B1 ScAs / PBEsol / average volume per atom 19.8 Å^3/atom [measured: volume 20.39 Å³/atom (diffraction)]
ordered Si0.5Ge0.5 (space group P-6m2, No. 187), -2.4% biaxial strain in the (10-10) plane / SevenNet-l3i5 (machine-learned potential) / average volume per atom 21.3 Å^3/atom
ordered In0.5Al0.5N (space group R3m, No. 160) / MACE-MPA-0 (machine-learned potential) / average volume per atom 13.1 Å^3/atom
Au, -1% biaxial strain in the (001) plane / PET-OMat-S (machine-learned potential) / average volume per atom 17.9 Å^3/atom [measured: unstrained Au (Fm-3m): volume 16.88 Å³/atom (293 K, diffraction)]
thortveitite (Sc2Si2O7) / PBEsol / average volume per atom 11.5 Å^3/atom [measured: volume 11.47 Å³/atom (diffraction)]
rock-salt TiN (space group Fm-3m), -2.4% uniaxial strain along [110] / r2SCAN / average volume per atom 9.4 Å^3/atom [measured: unstrained TiN (Fm-3m): volume 9.51 Å³/atom (diffraction)]
Ca2PI (space group R-3m, No. 166) / PBEsol / average volume per atom 28.6 Å^3/atom [measured: volume 29.75 Å³/atom (diffraction)]
KO3Br (space group R3m) / PBEsol+D3(BJ) / average volume per atom 15.8 Å^3/atom [measured: volume 16.95 Å³/atom (diffraction)]
ordered HgTe0.75Se0.25 (space group P-43m, No. 215) / PBEsol / average volume per atom 33.2 Å^3/atom
rock-salt YAs (space group Fm-3m), -4.5% biaxial strain in the (001) plane / PBE / average volume per atom 22.9 Å^3/atom [measured: unstrained YAs (Fm-3m): volume 24.21 Å³/atom (diffraction)]
beta1-Cu3Al (space group Fm-3m), at 20 GPa / EAM (force field) / average volume per atom 10.4 Å^3/atom
Ru3Al (space group Fm-3m, No. 225) / MACE-MPA-0 (machine-learned potential) / average volume per atom 13.9 Å^3/atom
tetragonal ZrH2, at 8 GPa / PBE / average volume per atom 8.7 Å^3/atom [measured: ZrH2 (I4/mmm) at ambient pressure: volume 9.13 Å³/atom (diffraction)]
Pt (space group Fm-3m) / GFN1-xTB (tight binding) / average volume per atom 17.3 Å^3/atom [measured: volume 15.08 Å³/atom (diffraction)]
BN (space group F-43m, No. 216), -3% uniaxial strain along [110] / PET-OMat-S (machine-learned potential) / average volume per atom 5.8 Å^3/atom [measured: unstrained BN (F-43m): volume 5.91 Å³/atom (diffraction)]
cubic perovskite CsCaBr3 / PET-MAD-S 1.6 (machine-learned potential) / average volume per atom 37.2 Å^3/atom